First-principles data

[SevenNet-0 (machine-learned potential)] CaGd3Se4 (Cmmm, #65) (remark: not the ground state; without LO-TO splitting): highest zone-center phonon frequency = 178 cm-1
[PET-OMAD-S (machine-learned potential)] HfMoNb (I4mm, #107) (remark: without LO-TO splitting): highest zone-center phonon frequency = 229 cm-1
[PBEsol] Sc4CoCu2Ga (R-3m, #166) (remark: without LO-TO splitting): highest zone-center phonon frequency = 256 cm-1
[PET-OMat-S (machine-learned potential)] V2CrSi6 (C222, #21) (remark: without LO-TO splitting): highest zone-center phonon frequency = 445 cm-1
[PBEsol] HfNi7 (P-6m2) (remark: without LO-TO splitting): highest zone-center phonon frequency = 280 cm-1
[MACE-MPA-0 (machine-learned potential)] Ba2CdWO6 (Fm-3m), on the lattice of Ba2MnWO6 (remark: without LO-TO splitting): highest zone-center phonon frequency = 851 cm-1; vs experiment: unstrained Ba2CdWO6 (Fm-3m): highest zone-centre phonon 845 cm⁻¹ (powder, Raman)
[MACE-MPA-0 (machine-learned potential)] Co3Pd (Imm2, #44) (remark: without LO-TO splitting): highest zone-center phonon frequency = 246 cm-1
[PBEsol] LaPtAs (I41md) (remark: without LO-TO splitting): highest zone-center phonon frequency = 239 cm-1